DFT results

r²SCAN gives hexagonal Ti₄Nb₂CdB₁₀O₂ in P-6m2, #187 a K0 of 176 GPa. r2SCAN+rVV10 predicts that rhombohedral NaInS₂ in R-3m, #166 has a K0 of 56 GPa. r²SCAN predicts that rhombohedral YHf₃TiRu₅ in R3m, #160 has a K0 of 186 GPa. r2SCAN+rVV10 predicts that C2H6ON2 in P21/c has a K0 of 18 GPa. r²SCAN gives cubic Sc₄NiSb₄ in P-43m, #215 a K0 of 79 GPa. GGA-PBEsol predicts that monoclinic Ta₁₂Ag₆N₅ in C2/m, #12 has a K0 of 204 GPa. r²SCAN predicts that Na2Sr4(O2)5 in C2/m has a K0 of 73 GPa. r²SCAN gives Rh5Cd2SiB2 in Pmmm a K0 of 197 GPa. r²SCAN predicts that cubic CaCd₃S₄ in Pm-3m, #221 has a K0 of 76 GPa. GGA-PBEsol gives rhombohedral Li₂MgNi₂ in R-3m, #166 a K0 of 64 GPa. r²SCAN gives orthorhombic Sm₃Si₂B₁₂ in Cmmm, #65 a K0 of 160 GPa. DFT-LDA gives monoclinic Mg₃Cu₂ in C2/m, #12 a K0 of 63 GPa. r²SCAN gives La3NbO7 in Pnma a K0 of 111 GPa. r²SCAN gives monoclinic ZrNb₂C₂ in C2/m, #12 a K0 of 200 GPa. r²SCAN gives B2 LiPd a K0 of 82 GPa. r²SCAN gives monoclinic LiAgScInO₄ in P2₁/m, #11 a K0 of 115 GPa. r²SCAN predicts that K3Na9BiNb3O16 in R3m has a K0 of 57 GPa. r²SCAN gives monoclinic Mn₄AlSn₂Sb₂ in P2/m, #10 a K0 of 40 GPa. r2SCAN+rVV10 gives hexagonal Li₃La₂As₃ in P6₃/mcm, #193 a K0 of 50 GPa. GGA-PBEsol predicts that L21 Cu₂MnAl has a K0 of 144 GPa. Measurements on Cu2MnAl (Fm-3m) find a bulk modulus of 109.9 GPa (300 K, from the elastic constants measured by Michelutti et al.). r²SCAN gives orthorhombic Ni₂H in Pbcn, #60 a K0 of 208 GPa. r²SCAN gives orthorhombic W₃₅C₃₇ in Amm2, #38 a K0 of 384 GPa. r²SCAN predicts that tetragonal Ti₄Al₂Bi in P4/nmm, #129 has a K0 of 103 GPa. GGA-PBEsol predicts that cubic Sc₃Ni₆Si₂ in Im-3m, #229 has a K0 of 148 GPa. r²SCAN gives trigonal Ti₃C₂N in P-3m1, #164 a K0 of 274 GPa. r²SCAN gives triclinic Cu₂ReO₅ in P-1, #2 a K0 of 33 GPa. DFT-LDA gives tetragonal BaThSbS in P4/nmm, #129 a K0 of 69 GPa. r²SCAN gives triclinic Ni₁₆Pt₁₆Ge₆Si₂₄BAs in P1, #1 a K0 of 176 GPa. r²SCAN gives orthorhombic CsTa₃MoSi₈N₁₆ in Pmm2, #25 a K0 of 95 GPa. r2SCAN+D4 gives pilsenite (Bi₄Te₃) a K0 of 34 GPa. r2SCAN+rVV10 predicts that monoclinic Mg₂ZnBeTe₄ in Pc, #7 has a K0 of 46 GPa. r2SCAN+D4 gives monoclinic Sb₂AsSe in Cm, #8 a K0 of 41 GPa.